Simulation summary

MoTa in P4/nmm, (4,4) superlattice
functional: MACE-MPA-0 (machine-learned potential)
average volume per atom: 17.0 A^3/atom

blue gold (AuIn₂), -1% uniaxial deformation along [110]
functional: PBE
average volume per atom: 24.8 A^3/atom
lab value: unstrained AuIn2 (Fm-3m): volume 22.91 Å³/atom (diffraction)

rock-salt YS in Fm-3m
functional: PBEsol
average volume per atom: 20.3 A^3/atom
lab value: volume 20.65 Å³/atom (diffraction)

Al₄CuIr in I422
functional: PBEsol
average volume per atom: 15.0 A^3/atom

6H-CSi in P6₃mc, -1.5% uniaxial deformation along [0001]
functional: PBE+D3(BJ)
average volume per atom: 10.2 A^3/atom
lab value: unstrained CSi (6-layer polytype, P63mc): volume 10.36 Å³/atom (diffraction)

Ge₂STe in R3̄m
functional: PBE
average volume per atom: 23.5 A^3/atom

rock-salt MgSe in Fm-3m
functional: PBEsol
average volume per atom: 20.2 A^3/atom

Pd in Fm-3m
functional: revPBE
average volume per atom: 15.6 A^3/atom
lab value: volume 14.71 Å³/atom (diffraction)

BeH₂ in P4₂/mnm
functional: PET-OMAD-S (machine-learned potential)
average volume per atom: 5.6 A^3/atom
lab value: BeH2 (Ibam): volume 8.09 Å³/atom (diffraction)

OSeZn₂ in P4̄m2
functional: PET-OMAD-S (machine-learned potential)
average volume per atom: 16.4 A^3/atom

AlGaP₂ in P3m1, at 8 GPa
functional: SCAN
average volume per atom: 19.0 A^3/atom

AlBN₂ in R3m, +1.5% isotropic strain within the (0001) plane
functional: PET-OMat-S (machine-learned potential)
average volume per atom: 8.5 A^3/atom

wurtzite BN, -1.2% isotropic strain within the (101̄0) plane
functional: non-SCC DFTB (tight binding)
average volume per atom: 6.2 A^3/atom
lab value: unstrained BN (F-43m): volume 5.91 Å³/atom (diffraction)

TiPtSi in F-43m
functional: PET-OMAD-S (machine-learned potential)
average volume per atom: 16.6 A^3/atom

BaAu2 in P6/mmm, +0.5% biaxial strain in the (10-10) plane
functional: PBEsol
average volume per atom: 27.3 A^3/atom
lab value: unstrained BaAu2 (P6/mmm): volume 27.44 Å³/atom (diffraction)

MoTaW in I4mm
functional: SevenNet-0 (machine-learned potential)
average volume per atom: 16.7 A^3/atom

NbRu₃Ta₂ in P4/mmm
functional: PBEsol
average volume per atom: 15.6 A^3/atom

B19 IrMo in Pmma
functional: PET-OMAD-S (machine-learned potential)
average volume per atom: 14.5 A^3/atom
lab value: volume 14.64 Å³/atom (diffraction)

Hf₂N₃V in P3̄m1
functional: PET-OMAD-S (machine-learned potential)
average volume per atom: 10.4 A^3/atom

ε-TiH2 in I4/mmm, at 9 GPa
functional: PET-OMAD-S (machine-learned potential)
average volume per atom: 6.6 A^3/atom
lab value: TiH2 (I4/mmm) at ambient pressure: volume 7.25 Å³/atom (diffraction)

Al₂Cu₃LaO₆ in C2/m
functional: PBEsol
average volume per atom: 12.1 A^3/atom

rhombohedral KNbO3 in R3m, at 2 GPa
functional: PBEsol
average volume per atom: 12.7 A^3/atom
lab value: KNbO3 (P4mm) at ambient pressure: volume 12.98 Å³/atom (diffraction)

mixed-valence perovskite AuCl₃Cs
functional: revPBE+D3(BJ)
average volume per atom: 31.1 A^3/atom
lab value: volume 30.49 Å³/atom (diffraction)

zinc-blende ZnSe in F-43m, +1% uniaxial strain along [001]
functional: rSCAN
average volume per atom: 22.7 A^3/atom
lab value: unstrained ZnSe (F-43m): volume 22.55 Å³/atom (diffraction)